Simulation summary

GGA-PBEsol predicts that MoTa3SiP3 [Amm2] (remark: without LO-TO splitting) has a highest phonon wavenumber at q = 0 (without LO–TO splitting) of 402 cm^-1.
As measured, unstrained Gd2O3 (Ia-3) has a highest zone-centre phonon of 569 cm⁻¹ (powder, Raman). GGA-PBEsol gives hexagonal gadolinium oxide (biaxial ε∥ = -1.2%, (10-10) plane) (remark: without LO-TO splitting) a highest phonon wavenumber at q = 0 (without LO–TO splitting) of 477 cm^-1.
r²SCAN gives Al3Rh2 [P-3m1] (remark: without LO-TO splitting) a highest phonon wavenumber at q = 0 (without LO–TO splitting) of 347 cm^-1.
PET-OMAD-S (machine-learned potential) gives YScAlN3 [P3m1] (remark: without LO-TO splitting) a highest phonon wavenumber at q = 0 (without LO–TO splitting) of 675 cm^-1.
GGA-PBEsol gives Cd2Mg5Se7 [R3m] (remark: without LO-TO splitting) a highest phonon wavenumber at q = 0 (without LO–TO splitting) of 322 cm^-1.
r²SCAN gives ordered ZnS0.4Se0.2Te0.4 [R3m] (+1% strain applied along the [1-100] axis) (remark: without LO-TO splitting) a highest phonon wavenumber at q = 0 (without LO–TO splitting) of 326 cm^-1.
PET-OMat-S (machine-learned potential) predicts that TiAl3-type Ga3Nb (+1.6% strain applied along the [001] axis) (remark: without LO-TO splitting) has a highest phonon wavenumber at q = 0 (without LO–TO splitting) of 236 cm^-1.
GGA-PBEsol predicts that ordered Mg0.5Cd0.25Zn0.25Se [P-4m2] (remark: without LO-TO splitting) has a highest phonon wavenumber at q = 0 (without LO–TO splitting) of 327 cm^-1.
r²SCAN gives AlGa2ZnBa [I-4m2] (remark: without LO-TO splitting) a highest phonon wavenumber at q = 0 (without LO–TO splitting) of 255 cm^-1.
GGA-PBEsol gives HgAsP [R3m] (remark: without LO-TO splitting) a highest phonon wavenumber at q = 0 (without LO–TO splitting) of 416 cm^-1.
HSE gives Ga2AuLa3 [P4/mmm] (remark: without LO-TO splitting) a highest phonon wavenumber at q = 0 (without LO–TO splitting) of 130 cm^-1.
PET-MAD-S 1.6 (machine-learned potential) predicts that Hf5Pt3 [P-4m2] (+3% uniaxial strain along [001], other dimensions held) (remark: without LO-TO splitting) has a highest phonon wavenumber at q = 0 (without LO–TO splitting) of 222 cm^-1.